Simulation summary

Formula; Space group; Theory; Result; lab value
C4H5BrAtN3; P-1; HSE06+D3; "volumetric mass density 3.097 g/cm³; ⟨dNN⟩ 1.272 Å; a-axis length 6.122 Å; length of lattice vector b 8.038 Å; lattice parameter c 8.706 Å; average At-site bond length (first coordination sphere) 2.470 Å"; -
RbKHgSb (rubidium potassium mercury antimonide); P6_3mc, No. 186; r²SCAN; "volumetric mass density 4.806 g/cm³; ⟨dNN⟩ 3.432 Å; a-axis length 5.612 Å; lattice parameter c 11.32 Å; min. NN distance for Hg 3.247 Å"; -
HfTiCoSi2 (hafnium titanium cobalt silicide); I-4m2, No. 119; PBEsol; "volumetric mass density 7.315 g/cm³; ⟨dNN⟩ 2.473 Å; a-axis length 3.700 Å; lattice parameter c 11.32 Å; mean Ti-site bond distance (CN = 8) 2.846 Å"; -
L12 LaPd3; -; r²SCAN; "volumetric mass density 10.24 g/cm³; ⟨dNN⟩ 2.972 Å; a-axis length 4.203 Å; mean La-site bond distance (CN = 12) 2.972 Å"; a = 4.225 Å (diffraction)